DFT results

According to SevenNet-l3i5 (machine-learned potential), ScGaO₃ in R32 (remark: without LO-TO splitting) has an ω_max(Γ) of 630 cm⁻¹.

At the PBE level, In₅P₄As in Imm2 (remark: without LO-TO splitting) shows an ω_max(Γ) of 318 cm⁻¹.

According to Stillinger-Weber (force field), CdHgS2 in P3m1 (+1.6% biaxial strain in the (10-10) plane) (remark: without LO-TO splitting) has an ω_max(Γ) of 365 cm⁻¹.

At the PET-MAD-S 1.6+D3(BJ) (machine-learned potential) level, HgCd₂SeTe₂ in Imm2 (remark: without LO-TO splitting) shows an ω_max(Γ) of 169 cm⁻¹.

At the vdW-DF2 level, gallium nitride (GaN) in P-6m2 (remark: doubtful: it relaxed to a cell whose proportions differ from the given one's by over 8%; without LO-TO splitting) shows an ω_max(Γ) of 663 cm⁻¹. In experiments on GaN (F-43m), the highest zone-centre phonon is 552 cm⁻¹.

At the PET-OMat-S (machine-learned potential) level, FeSi-type osmium monosilicide (remark: without LO-TO splitting) shows an ω_max(Γ) of 468 cm⁻¹.

At the PBEsol level, rock-salt zirconium nitride in Fm-3m (ε_[001] = +1.5%, uniaxial) (remark: without LO-TO splitting) shows an ω_max(Γ) of 505 cm⁻¹.

According to SevenNet-0 (machine-learned potential), Li₂TaNbO₆ in C2 (remark: without LO-TO splitting) has an ω_max(Γ) of 732 cm⁻¹.

At the PBEsol level, B₃Sb₂As in Imm2 ((001) plane strained biaxially by -1.5%) (remark: without LO-TO splitting) shows an ω_max(Γ) of 690 cm⁻¹.

According to PET-OMat-S (machine-learned potential), VSi₃C₄ in P3m1 (remark: without LO-TO splitting) has an ω_max(Γ) of 834 cm⁻¹.

At the MACE-MPA-0+D3(BJ) (machine-learned potential) level, an atomically thin sheet of Sn₂CO₂ (in-plane strain: +3%, biaxial) (remark: without LO-TO splitting) shows an ω_max(Γ) of 508 cm⁻¹.

At the PBE level, Ba₂TiPbO₆ in P4/mmm (remark: without LO-TO splitting) shows an ω_max(Γ) of 649 cm⁻¹.

At the PBE+D3(BJ) level, In₂NAs in Pmn2₁ (remark: without LO-TO splitting) shows an ω_max(Γ) of 469 cm⁻¹.

According to PBEsol, AlSc2N3 in Immm (remark: without LO-TO splitting) has an ω_max(Γ) of 624 cm⁻¹.

According to PBE+D3(BJ), lead tetrafluoride (PbF₄) in I4/mmm (at p = 2 GPa) (remark: without LO-TO splitting) has an ω_max(Γ) of 585 cm⁻¹.

At the rigid-ion Morse (force field) level, BaAl2ZrO6 in I-42m (remark: without LO-TO splitting) shows an ω_max(Γ) of 828 cm⁻¹.